First-principles data

- zinc-blende BeSe, -1% biaxial strain in the (111) plane: LDA computed band gap 3.57 eV; vs experimental value: unstrained BeSe (F-43m): band gap = 4.0 eV
- δ-Lu6UO12: PBEsol formation energy -3.55 eV per atom
- La3Pd2Ge2 (No. 71): HSE06 lowest optical phonon at the zone centre (negative if imaginary) 34.27 cm⁻¹
- NaLi2LaP2 (No. 164): r2SCAN+D3(BJ) computed band gap 1.05 eV
- C4H4I2CdN2 (C2/c): rVV10 computed smallest direct gap 1.687 eV
- MgTl2HfTe4 (No. 125): PET-OMAD-S (machine-learned potential) volume 31.4 Å³ per atom
- Ga3PAs2 (No. 119): r2SCAN formation energy -0.47 eV per atom
- ScIr2Cd (No. 225): MS2 density of states within about 0.2 eV of the Fermi level 0.510 states/eV per atom, mean Fermi velocity 6.140 10⁵ m/s
- CoLa2C2 (I4/mmm): PBEsol+DMFT largest lasting moment of a d shell in the paramagnet 0.967 μB, largest instantaneous moment of a d shell 1.637 μB, mass enhancement of the quasiparticles 2.337
- Co4Ga (No. 87), spins ferromagnetic: LDA magnetic moment 0.99 μB per atom
- Rb2SrCdBi2 (No. 115): r2SCAN electron effective mass 0.08 electron masses
- BePb3S4 (No. 121): vdW-DF2 volume 30.9 Å³ per atom
- CuAgCdSiSe2Te2 (No. 1): HSE06 computed band gap 1.22 eV
- CaCu4As2 (R-3m), +3.6% shear strain between [11-20] and [1-100]: LDA density of states within about 0.2 eV of the Fermi level 0.201 states/eV per atom
- Hg3Be2Se3Te2 (R3m), at 4 GPa: PBEsol volume 21.0 Å³ per atom
- PtAuO2 (No. 10), -3% uniaxial strain along [001]: r2SCAN volume 14.1 Å³ per atom
- ordered Sn0.25Ge0.75P (No. 166): PET-OMAD-S+D3(BJ) (machine-learned potential) volume 21.4 Å³ per atom
- β-GaS: HSE06+D3 volume 22.0 Å³ per atom; vs experimental value: volume = 21.57 Å³/atom (diffraction)
- Hf4ZrRh (No. 123), +1% uniaxial strain along [001]: r2SCAN mean transverse strain -0.347 %
- ZnS2C2Se6F6 (R-3), at 4 GPa: r2SCAN+D3(BJ) lattice constant a 5.943 Å, lattice constant c 27.89 Å, density 4.330 g/cm³, mean distance to the nearest neighbour 1.886 Å, shortest distance from S to its first shell of neighbours 1.822 Å, longest distance from S to its first shell of neighbours 1.822 Å
- Ti2Pt6B (No. 225): MACE-MPA-0 (machine-learned potential) bulk modulus 209 GPa
- ZrRuMnAl (F-43m), +0.8% uniaxial strain along [001]: LDA magnetic moment 0.47 μB per atom
- Ca2HgO2Cl2 (C2/m): DD-RSH-CAM computed smallest direct gap 6.632 eV
- Mg2ZrCu (No. 123): EAM (force field) elastic Debye temperature 335.2 K
- Pt7In3 (C2/m), at 2.5 GPa: r2SCAN longest distance from Pt to its first shell of neighbours 2.933 Å, change in volume -1.188 %
- C8H4N2Se2 (No. 14), on the lattice of C8H4N2S2: r2SCAN+D3(BJ) (remark: doubtful) electron effective mass 5.91 electron masses
- tetragonal CHN, at 2 GPa: r2SCAN+D3(BJ) volume 10.9 Å³ per atom
- Sc4RhCu2In (No. 166): r2SCAN-L density of states within about 0.2 eV of the Fermi level 0.660 states/eV per atom
- ZnIrH6 (No. 148): PBEsol formation energy 0.23 eV per atom
- Sb3Te4 (No. 166), at 3 GPa: rev-vdW-DF2 density of states within about 0.2 eV of the Fermi level 0.485 states/eV per atom
- Mn2RuGa (No. 123): WC (remark: not the ground state) formation energy -0.02 eV per atom
- IrGe2 (No. 225): PBEsol density of states within about 0.2 eV of the Fermi level 0.408 states/eV per atom, mean Fermi velocity 7.216 10⁵ m/s, shear modulus (Hill average) 25.96 GPa, Young's modulus (Hill average) 73.86 GPa, elastic constant C11 189.3 GPa, elastic constant C12 144.1 GPa